Compound, Symmetry, System, measured, Functional, Remark, Result
Hf5RhRu4, P4/mmm, under biaxial strain of +2% in the (001) plane, -, DFT-r2SCAN, -, average of the two in-plane principal stresses (tension taken as positive) 8.390 GPa
InAl2As3, Cc, -, -, MACE-MPA-0+D3(BJ) (machine-learned potential), -, arithmetic mean of the Voigt and Reuss shear moduli 28.80 GPa; E_Hill 76.78 GPa; Poisson's ratio from the Hill-averaged bulk and shear moduli 0.333; HV (empirical estimate) 4.348 GPa; isotropic aggregate VP 5.082 km s⁻¹; aggregate shear-wave velocity VS 2.542 km s⁻¹
K5CuAs2, R-3m, -, -, DFT-HSE06, -, ρ 2.703 g cm⁻³; mean nearest-neighbor separation 3.019 Å; cell parameter a 5.712 Å; cell parameter along the c axis 26.67 Å; mean radius of the first coordination shell around the arsenic site 2.330 Å
W2Re3S6Se4, Cm, at 2 gigapascals, -, rev-vdW-DF2, -, D(E) averaged from about 0.4 eV below to about 0.4 eV above EF 0.333 states/eV per atom
AuAg2Sn4, C2/m, under biaxial strain of -3% in the (001) plane, -, PET-OMat-S (machine-learned potential), -, atomic volume 24 A^3/atom
LiNbO2, P63/mmc, under uniaxial strain of -3% in the [1-100] direction, -, DFT-r2SCAN, -, calculated energy gap 1.6 eV
La3Y2LuO9, P3m1, -, -, MACE-MPA-0+D3(BJ) (machine-learned potential), -, formation energy -3.7 eV atom⁻¹
Ba2Cu2AsSbF2, P4mm, -1.2% biaxial strain in the (001) plane, -, PET-MAD-S 1.6 (machine-learned potential), -, elastic strain energy 0.934 meV atom⁻¹; average of the two in-plane principal stresses (tension taken as positive) -0.625 GPa
Au2B2S2TeSe, C2, -, -, DFT-r2SCAN, -, atomic volume 19 A^3/atom
L12 Pt3In, Pm-3m, "+1.6% uniaxial strain along [110], other dimensions held", -, DFT-PBEsol, -, D(E) averaged from about 0.2 eV below to about 0.2 eV above EF 0.759 states/eV per atom; mean magnitude of the group velocity on the Fermi surface 3.917 10⁵ m/s; elastic strain energy 4.118 meV atom⁻¹; σ_uniaxial (tensile > 0) 4.976 GPa
WInO4, P-3m1, -, -, vdW-DF, doubtful, CBM effective mass 2.63 m_e
CH7F5N6O2S, P-1, at 1 gigapascals, -, r²SCAN+D3(BJ), -, distance from oxygen to the furthest atom in its first coordination sphere 1.256 Å; relative volume change -5.438 %
C4H5NO3, P212121, at 4 gigapascals, "C4H5NO3 (P212121) at ambient pressure: volume 9.60 Å³/atom (295 K, diffraction)", r²SCAN+D3(BJ), -, atomic volume 8 A^3/atom
Sr3Cu2Zn2As4, P-3m1, under biaxial strain of +1.2% in the (0001) plane, -, DFT-PBEsol, -, calculated energy gap 0.0 eV
C4H4N2O3, P-1, at 3 gigapascals, -, rVV10, doubtful, hole eff. mass (directional harmonic avg.) 2.779 m_e
HfZrMoSe6, P312, -, -, r²SCAN+rVV10, -, D(E) averaged from about 0.2 eV below to about 0.2 eV above EF 0.397 states/eV per atom; spin polarisation near the Fermi level 91.53 %; maximum local spin moment 1.783 μB